DFT results

- lithium lead iodide (LiPbI₃) (P3m1, No. 156): r²SCAN+rVV10 net moment 0.00 μB per atom
- barium silver germanide (BaAgGe) (P6₃/mmc, No. 194): r2SCAN density 6.09 g/cm³, energy above competing phases 60 meV/atom, cohesive energy 3.38 eV/atom, states at Fermi level 0.88 per eV per atom
- potassium strontium tantalum oxide (KSr₅TaO₈) (Immm, No. 71): PBEsol density 5.12 g/cm³
- neodymium copper germanide (Nd₃Cu₄Ge₄) (Immm, No. 71), (0 1 1) face: r2SCAN work function 3.47 eV
- lithium lead fluoride (LiPbF₃) (Pm3̄m, No. 221): r²SCAN, of the electrons alone refractive index 1.871, birefringence 0.000
- sodium tantalum oxide (NaTaO₂) (P6₃/mmc, No. 194): r2SCAN density 9.05 g/cm³, energy above competing phases 17 meV/atom, cohesive energy 6.12 eV/atom
- Fe5S12 (C2/m): HSE06 calculated band gap 0.44 eV
- strontium tin phosphide (SrSnP) (P4/nmm, No. 129), (0 0 1) face: r²SCAN+rVV10 surface energy 0.50 J/m²
- La₂NiPd intermetallic (Amm2, No. 38): r2SCAN density 7.58 g/cm³, energy above competing phases 19 meV/atom, cohesive energy 4.69 eV/atom, states at Fermi level 0.74 per eV per atom
- β-SrBr₂: r²SCAN+rVV10 net moment 0.00 μB per atom
- Ta2O5 (I41/amd): r2SCAN energy of formation -3.09 eV per atom [experiment: Ta2O5 (phase not stated): formation enthalpy = -2090 kJ/mol (298 K)]
- Mg4Rh3PtGa (Amm2): r2SCAN volume 15.3 Å³ per atom
- BiSF (1 0 0) (P2₁/m, No. 11): r²SCAN+rVV10 surface energy 0.44 J/m²
- rock-salt VH (Fm3̄m, No. 225): r2SCAN net moment 0.07 μB per atom
- thorium ruthenium silicide (ThRuSi) (P4/nmm, No. 129), (0 0 1) face: PBE work function 2.31 eV
- NbO2I (P21/m): r²SCAN+D4 density 5.34 g/cm³, energy above competing phases -18 meV/atom
- InAlO3 (R3m): r²SCAN+U, scaled to measurement energy of Mn⁴⁺'s ²E line from r2SCAN+U 1.95 eV
- 20-micrometre-thick layer of 4H Al₃GaN₄ containing 2 × 10¹⁵ dopant atoms per cubic centimetre: PBEsol energy above the binaries 12.8 meV per atom
- system of composition (HF)₂(HCl)₂(H₂S): B3LYP-D3(BJ) largest H-F stretch 4.32 pm
- aluminum-doped 4H-SiC with a doping concentration of 10^20.1 cm⁻³, grown at 2200 °C and anion share 0.8: r²SCAN (remark: in holes, at the solubility limit) log10 of the doping limit per cm³ 20.62
- HgZnGeS4 (I-4): HSE06 calculated band gap 2.49 eV
- scandium hafnium antimonide (Sc₃Hf₅Sb₄) (Amm2, No. 38): r²SCAN+rVV10 net moment 0.00 μB per atom
- thorium ruthenium silicide (ThRu₂Si₂) (I4/mmm, No. 139), (0 0 1) face, alt. termination: r²SCAN+rVV10 work function 2.44 eV
- praseodymium nickel germanide (PrNiGe) (I4₁md, No. 109): PBEsol volume 19.9 Å³ per atom
- byströmite (MgSb₂O₆): r2SCAN energy of formation -1.95 eV per atom [experiment: formation enthalpy = -1733 kJ/mol (at 298 K, from the Gibbs energy and entropy)]
- ruthenium aluminum silicide (Ru₄AlSi₃) (P4/mmm, No. 123): r2SCAN energy of formation -0.73 eV per atom
- tetragonal scheelite VBiO₄ (0 0 1) (I4₁/a, No. 88): band alignment in G0W0 (on r²SCAN's bands) ionisation energy by G0W0 8.07 eV, electron affinity by G0W0 at the most stable face 4.62 eV
- anti-NiAs-type RhB (101̄0): PBE surface energy 2.36 J/m²
- B2 InRh (1 1 0): r²SCAN+rVV10 work function 4.77 eV
- strontium rhodium boride (Sr₂Rh₅B₄) (Fmmm, No. 69), (0 1 0) face: r2SCAN surface energy 1.60 J/m²
- Sc₂MgSe₄ spinel: r²SCAN+rVV10 calculated band gap 1.50 eV [experiment: optical gap = 2.3 eV (a weak edge, below a stronger one near 2.8 eV, at 295 K, from a Tauc plot of absorption, on a powder)]
- B2 PdBe (Pm-3m), (001) surface: PBE surface energy 1.76 J/m²